First-principles data

Formula & Symmetry & Case & measured & Method & Remark & Result \\
\hline
BiGaS$_{3}$ & No. 40 & - & - & G0W0 with spin-orbit coupling & - & calculated band gap 2.26 eV \\
Ti$_{2}$VPd(111) & No. 225 & - & - & r²SCAN & - & work function 3.59 eV \\
Ag$_{4}$Bi$_{2}$O$_{5}$ & No. 52 & - & - & HSE06 & - & calculated least direct gap 2.91 eV \\
Ca$_{2}$In & No. 62 & - & volume 32.53 Å³/atom (diffraction) & r²SCAN & - & volume 32.1 Å³/atom \\
Ag$_{2}$HgGeSe$_{4}$ & No. 121 & - & - & the study of doping limits (r2SCAN+rVV10, against HSE06's band edges) & - & n-type doping limit below the conduction-band bottom -0.14 eV; p-type doping limit above the valence-band top 0.19 eV \\
Hg$_{4}$CdTeS$_{4}$ & No. 119 & face: (1 1 10) & - & r2SCAN+rVV10 & - & mean surface energy of the equilibrium shape 0.33 J/m²; share of the equilibrium shape on its main form of face 28 %; flatness of the equilibrium shape 1.32; elongation of the equilibrium shape 1; sphericity of the equilibrium shape 0.91; formation energy of a 5 nm particle -0.217 eV per atom \\
PbTi2SnO6 & Amm2 & element: O & - & r2SCAN-L & - & mean shielding of ¹⁷O -251 ppm; spread of ¹⁷O's shielding between its sites 338 ppm \\
kosmochlor (NaCrSi$_{2}$O$_{6}$) & - & - & volume 10.46 Å³/atom (diffraction) & HSE06 & - & volume 10.5 Å³/atom \\
BaPdGe$_{2}$(001) & No. 59 & - & - & RPA, on RPBE's structures & - & adsorption energy of CO in the RPA -0.25 eV \\
Zr$_{2}$GeTe & No. 194 & spin-unpolarized & - & r²SCAN & - & density 7.00 g/cm³; cohesive energy 5.29 eV/atom; states at Fermi level 0.206 per eV per atom \\
Gd$_{3}$ScO$_{6}$ & No. 36 & - & - & r²SCAN & - & volume 14.1 Å³/atom \\
Sr$_{16}$GaRh$_{7}$Ta$_{8}$O$_{48}$(001) & No. 87 & - & - & r²SCAN & - & surface energy 1.39 J/m2 \\
L10 TiAl & - & - & TiAl (γ, P4/mmm): shear modulus 75.7 GPa (298 K), Young's modulus 175 GPa & r²SCAN & - & shear modulus 76 GPa; Young's modulus 187 GPa \\
FeNiSi(210) & No. 62 & - & - & r²SCAN & - & surface energy 1.90 J/m2 \\
HfW$_{2}$O$_{8}$ & No. 15 & - & - & r²SCAN & - & depth of the self-trapped hole's level 1.97 eV; hole self-trapping energy 0.648 eV \\
hcp Hf(0001) & - & - & - & r²SCAN & on (0001) & barrier to splitting adsorbed H2O in r2SCAN 0.31 eV; energy of H2O's fragments side by side in r2SCAN -3.56 eV; transition-state energy for splitting H2O in r2SCAN -0.462 eV \\
Sr$_{3}$AlHO$_{4}$ & No. 140 & - & - & r2SCAN+U ΔSCF, scaled to measurement & - & estimated energy of Ce³⁺'s lowest 4f-5d absorption 3.23 eV \\
CdI & No. 164 & - & - & HSE06 & - & calculated band gap 2.40 eV \\
SnGe$_{7}$ & No. 215 & - & SnGe7 (alloy, Fd-3m): band gap 0.49 eV (film, 4 K, photoluminescence peak) & HSE06 & - & calculated least direct gap 0.13 eV \\
MgHgSn$_{2}$P$_{4}$ & No. 82 & - & - & G0W0@r2SCAN (with r2SCAN's spin-orbit coupling added) & - & calculated least direct gap by G0W0 with spin-orbit coupling 1.36 eV; calculated excess of the least direct gap over the band gap by G0W0 with spin-orbit coupling 0.00 eV \\
MgMo$_{2}$O$_{4}$ & No. 227 & - & - & r2SCAN+U & - & calculated least direct gap 3.36 eV; calculated band gap with spin-orbit coupling 3.19 eV \\
Gd3Te4 & C2/m & interstitial H & - & r²SCAN & - & binding energy of one added H atom -0.12 eV; volume that one added H atom takes up 4.4 Å³; change of the cell's net moment with one H atom added 0.20 μB \\
Ti$_{2}$NbC$_{3}$(010) & No. 62 & - & - & r²SCAN & on (010), O next to Ti, H to C & energy of H2O's fragments side by side in r2SCAN -0.50 eV \\
MoSb$_{2}$O$_{6}$ & No. 12 & - & - & HSE06 & - & calculated least direct gap 2.62 eV; calculated band gap with spin-orbit coupling 2.49 eV \\